Formula	Space group	Functional	Cell volume per atom [A^3/atom]	experiment
RbBi₃S₅	Pnma	r²SCAN+rVV10	28.0	RbBi3S5 (Pnnm): volume = 27.56 Å³/atom (diffraction)
Ti₅C₄O	C2/m	r2SCAN	10.1	-
Sr₂InSbS₅	Cmc2₁	r²SCAN+rVV10	24.6	-
ScZr2Fe	Pnma	r2SCAN	20.4	-
EuCdP₂O₇	P1̄	r2SCAN	12.9	-
La4PdPtI2	P2/m	r²SCAN+rVV10	32.6	-
W₃MoMn₈	P3m1	r2SCAN	13.0	-
MgFeTiO₄	P4₁	r²SCAN+U	10.8	-
Zr₃Mn₈Si	Cm	r2SCAN	15.5	-
Nb₃Se₅	P1	r2SCAN	21.0	-
CrGe	Amm2	r2SCAN	16.2	-
Ca5CdSe6	C2/m	r²SCAN+rVV10	25.3	-
TiTaNiPd	P4mm	r2SCAN	14.9	-
BiOAt	P4/nmm	r²SCAN+rVV10	25.7	-
AgHg₂TcF₆	P2/m	r2SCAN	18.2	-
Ni₂FeGeO₆	P1	r²SCAN+U	9.6	-
LiSrPuO5	C2/c	r2SCAN	14.8	-
Yb₂Cu₂In	P4/mbm	r2SCAN	20.9	-
Ba5Tm8Zn4O21	I4/m	r2SCAN	13.7	volume = 13.96 Å³/atom (diffraction)
La₅AgTe₈	I4̄	r²SCAN+rVV10	31.9	-
Cs₃RbMg₂Pb₂	Pm	r2SCAN	47.9	-
Y₃Pd₇Au₂	R3̄m	r2SCAN	18.6	-
SrPd₆Al₁₂	R3̄m	r2SCAN	17.2	-
MnScGaS₄	Pnma	r2SCAN	20.6	-